We ran DFT (PBE) on CrFeCuGa (P4mm) (at 4 GPa) and found that its mean atomic volume is 12.7 A^3/atom.
When Ta2CSi (Pmc21) is calculated with PET-OMAD-S (machine-learned potential) (remark: doubtful: it relaxed to a cell whose proportions differ from the given one's by over 8%), the mean atomic volume is 14.4 A^3/atom.
We ran optB88-vdW on GaAs and found that its mean atomic volume is 24.2 A^3/atom. In the lab, it shows a volume of 22.59 Å³/atom (diffraction).
We ran MACE-MPA-0 (machine-learned potential) on Bi2AlFeO6 (R3) (-1.5% uniaxial strain along [0001]) (remark: not the ground state) and found that its mean atomic volume is 12.2 A^3/atom.
When Ti3AlC2 (P63/mmc) (+3% uniaxial strain along [0001]) is calculated with PET-MAD-S 1.6 (machine-learned potential), the mean atomic volume is 13.0 A^3/atom.
We ran revTPSS on InGaO3 (R32) and found that its mean atomic volume is 11.4 A^3/atom. Experimentally, InGaO3 (P63/mmc) has a volume of 11.42 Å³/atom (diffraction).
We ran rev-vdW-DF2 on NbWSe2Te2 (P3m1) ((0001)-plane biaxial strain: -0.8%) and found that its mean atomic volume is 23.5 A^3/atom.
We ran DFT (PBE) on Nb2MgO6 (P-421m) and found that its mean atomic volume is 11.8 A^3/atom. Experiment gives Nb2MgO6 (Pbcn) a volume of 11.31 Å³/atom (diffraction).
When MoWS4 (P-6m2) is calculated with PBE+D3(BJ), the mean atomic volume is 17.3 A^3/atom.
When TaSi3C4 (P3m1) is calculated with DFT (PBE), the mean atomic volume is 11.4 A^3/atom.
We ran PET-OMat-S (machine-learned potential) on HfZr2Ni3 (Amm2) and found that its mean atomic volume is 16.5 A^3/atom.
We ran RPBE on PtTi3Si4 (Pm) and found that its mean atomic volume is 15.2 A^3/atom.
When cubic RbGeBr3 (Pm-3m) is calculated with DFT (LDA), the mean atomic volume is 31.2 A^3/atom. Measurements on RbGeBr3 (Pna21) find a volume of 34.80 Å³/atom (diffraction).
When W3TeO12 (Amm2) is calculated with DFT (PBE), the mean atomic volume is 14.3 A^3/atom.
We ran PET-OMat-S (machine-learned potential) on KMgAs (P4/nmm) and found that its mean atomic volume is 27.5 A^3/atom.
When MnTlCs2Cl6 (Fm-3m) is calculated with DFT (PBEsol), the mean atomic volume is 29.4 A^3/atom.
When Te (P4/mmm) is calculated with DFT (PBEsol), the mean atomic volume is 31.0 A^3/atom. Experimentally, Te (P3121) has a volume of 33.99 Å³/atom (diffraction).
We ran MACE-MPA-0 (machine-learned potential) on MnMgSe2 (R3m) (remark: not the ground state) and found that its mean atomic volume is 26.8 A^3/atom.
When Re3B (Cmcm) (at 10 GPa) is calculated with DFT (PBEsol), the mean atomic volume is 11.9 A^3/atom. Experiment gives Re3B (Cmcm) at ambient pressure a volume of 12.21 Å³/atom (diffraction).
We ran DFT (PBE) on CdMnTe2 (Cm) (+1.5% uniaxial strain along [100]) and found that its mean atomic volume is 34.1 A^3/atom.
When PdPtMg2 (Fm-3m) (+0.5% axial strain in the [111] direction) is calculated with DFT (r2SCAN), the mean atomic volume is 15.6 A^3/atom.
We ran DFT (PBEsol) on Ta2YLaO8 (P2) (+0.8% axial strain in the [001] direction) and found that its mean atomic volume is 12.9 A^3/atom.
When CdTi2N2 (P4mm) (at p = 10 GPa) is calculated with PET-MAD-S 1.6 (machine-learned potential), the mean atomic volume is 14.8 A^3/atom.
We ran revPBE on WO3 (Cmcm) (-3% uniaxial strain along [100]) and found that its mean atomic volume is 14.3 A^3/atom. Experiment gives unstrained WO3 (P21/c) a volume of 13.24 Å³/atom (diffraction).
When ZrHf3S8 (C2/m) (-0.8% axial strain in the [001] direction) is calculated with PET-OMat-S+D3(BJ) (machine-learned potential), the mean atomic volume is 21.5 A^3/atom.
We ran DFT (PBEsol) on ZrHfSrBaO6 (R-3m) (+1% axial strain in the [1-100] direction) and found that its mean atomic volume is 14.3 A^3/atom.
When CoPdCu (P-3m1) (-0.75% biaxial strain in the (0001) plane) is calculated with EAM (force field), the mean atomic volume is 12.7 A^3/atom.
We ran PBE+D3(BJ) on Sn4S5Se3 (Pm) (Pm configuration, 50% heteroatomic pairs) and found that its mean atomic volume is 23.8 A^3/atom.
We ran DFT (PBEsol) on cubic LaCoO3 (Pm-3m) (at 1.5 GPa) and found that its mean atomic volume is 10.7 A^3/atom. As measured, LaCoO3 (Pm-3m) at ambient pressure has a volume of 11.15 Å³/atom (diffraction).
We ran SevenNet-l3i5 (machine-learned potential) on ZnCaF4 (Cmmm) and found that its mean atomic volume is 14.2 A^3/atom. As measured, ZnCaF4 (I41/a) has a volume of 13.00 Å³/atom (diffraction).
When GaHgS2 (P-6m2) is calculated with PET-OMAD-S+D3(BJ) (machine-learned potential), the mean atomic volume is 23.5 A^3/atom.
When AlInO3 (R32) (+2.25% axial strain in the [0001] direction) is calculated with DFT (PBEsol), the mean atomic volume is 10.7 A^3/atom.